Simulation summary

Formula, Symmetry, Case, Theory, Remark, Result, measured
Ta2Ag, I4/mcm, -, EAM (force field), -, bulk modulus K 209 GPa, -
nitratine (NaNO3), R-3c, +1% uniaxial strain along [11-20], GGA-PBEsol, -, average electron effective mass 2.43 m₀, -
CdZnSSe, P3m1, biaxially strained by -1.2% in the (0001) plane, Stillinger-Weber (force field), -, lowest q = 0 optical phonon frequency ν_opt (minus sign if imaginary) 89.72 cm⁻¹, -
Li2TaNbO6, R3, +2.4% biaxial strain in the (0001) plane, HSE06@PBE, -, theoretical VBM–CBM gap 5.4 eV, -
CsPtGe3, I4mm, -, PET-OMat-S (machine-learned potential), -, ΔE_f -0.2 eV per atom, -
MgZnO2, C2/m, -3.6% axial strain in the [100] direction, PBE+D3, -, average electron effective mass 0.28 m₀, -
CdSnO2, P21/m, at a pressure of 2 GPa, r²SCAN, -, directional harmonic mean hole mass ⟨1/m_h*⟩⁻¹ 0.832 m₀, -
In2CoF4, I4/mmm, -, r2SCAN+rVV10, -, largest atomic spin magnetic moment 2.601 Bohr magnetons, -
rock-salt silicon carbide, Fm-3m, biaxially strained by +3% in the (001) plane, GFN1-xTB (tight binding), without LO-TO splitting, highest phonon wavenumber at q = 0 (without LO–TO splitting) 437 cm⁻¹, "unstrained SiC (3-layer polytype, F-43m): highest zone-centre phonon = 795 cm⁻¹ (Raman)"
AgNi2SbO4, P4/nmm, -, PBE+U, -, cell parameter a 7.169 Å; lattice parameter c 4.891 Å, -
TaMoW2, Pmmm, -, r²SCAN, -, ΔE_f -0.1 eV per atom, -
TaRuIrCo, Pmmm, -, MACE-MPA-0 (machine-learned potential), -, bulk modulus K 298 GPa, -
CrMn3O8, C2/m, -1.6% axial strain in the [001] direction, optB88-vdW, -, theoretical VBM–CBM gap 0.0 eV, -
RuTa3O8, Cmmm, -, PET-OMat-S (machine-learned potential), -, mean atomic volume 12 Å³/atom, -
Ti2NbVO8, Cm, biaxially strained by -1% in the (001) plane, PET-OMat-S+D3(BJ) (machine-learned potential), -, energy relative to the unstrained structure 2.660 meV per atom; mean in-plane normal stress in the tension-positive convention -3.367 GPa, -
AuCuSn2, P3m1, +2% uniaxial strain along [0001], PET-OMat-S (machine-learned potential), -, energy relative to the unstrained structure 2.240 meV per atom; σ_uniaxial (tensile > 0) 1.563 GPa, -
NaCsGeBr6, F-43m, -, PBEsol+D3, -, mean atomic volume 35 Å³/atom, -
Zr2CN, P4/mmm, -3% axial strain in the [001] direction, DFT-LDA, -, mean atomic volume 12 Å³/atom, -
GeBiIn3Te7, P3m1, -, rVV10, -, lowest q = 0 optical phonon frequency ν_opt (minus sign if imaginary) -57.53 cm⁻¹, -
FeCoPtNi, Pmm2, -, GGA-PBE, -, density of states N(E) averaged over approximately E_F ± 0.2 eV 0.993 states/eV per atom; mean Fermi speed 2.833 10⁵ m/s; spin polarization near E_F -60.82 %; largest atomic spin magnetic moment 2.753 Bohr magnetons, -
MoSb2, Pnnm, -, SCAN, -, density of states N(E) averaged over approximately E_F ± 0.2 eV 0.717 states/eV per atom, -
Mg8S7Se, P3m1, +0.5% axial strain in the [0001] direction, HSE06@PBE, -, theoretical VBM–CBM gap 3.7 eV, -
Pb5SeTe4, R-3m, -1.5% axial strain in the [11-20] direction, GGA-PBEsol, doubtful, directional harmonic mean hole mass ⟨1/m_h*⟩⁻¹ 0.102 m₀, -
Sn2GeSiO8, C2, biaxially strained by +0.75% in the (100) plane, GGA-PBEsol, -, mean atomic volume 16 Å³/atom, -
RuIrSi4, R-3m, -, DFT-LDA, -, density of states N(E) averaged over approximately E_F ± 0.2 eV 0.555 states/eV per atom, -
NbWTa2S3Te3Se2, P3m1, -, rVV10, -, cell parameter a 3.497 Å; lattice parameter c 26.39 Å; calculated density 7.580 g/cc; mean distance to the closest neighbouring atom 2.619 Å; distance from tungsten to the closest atom in its first coordination shell 2.595 Å; distance from W to its farthest first-shell neighbor 2.761 Å, -
HfZr3N4, C2/m, -2% uniaxial strain along [100], r²SCAN, -, cell parameter a 10.51 Å; cell parameter along the b axis 3.246 Å; lattice parameter c 5.633 Å; calculated density 8.919 g/cc; mean distance to the closest neighbouring atom 2.249 Å; distance from zirconium to the closest atom in its first coordination shell 2.275 Å, -
Li4NCl, R-3m, -1% biaxial strain in the (0001) plane, GGA-PBE, doubtful, directional harmonic mean hole mass ⟨1/m_h*⟩⁻¹ 0.979 m₀, -
ScTiN2, Pmmn, -, PET-MAD-S 1.6 (machine-learned potential), -, Hill-averaged shear modulus G_H 169.3 GPa; polycrystalline Young's modulus (Hill) 410.6 GPa; Poisson's ratio (Voigt–Reuss–Hill average) 0.212; polycrystalline P-wave velocity 9.785 km/s; polycrystalline shear wave velocity 5.913 km/s; Debye temperature from elastic wave velocities 892.8 K, -
defect chalcopyrite cadmium gallium selenide, I-4, biaxially strained by +3% in the (001) plane, GGA-PBEsol, -, energy relative to the unstrained structure 5.398 meV per atom; mean in-plane normal stress in the tension-positive convention 1.113 GPa, -
Si5Ge2Sn3, Cm, "ε_biax = +3% in the (001) plane, all other strains zero", DFT-LDA, -, energy relative to the unstrained structure 20.64 meV per atom; mean in-plane normal stress in the tension-positive convention 4.432 GPa, -
InAlGa2As2Bi2, Pm, -, GGA-PBEsol, -, mean atomic volume 28 Å³/atom, -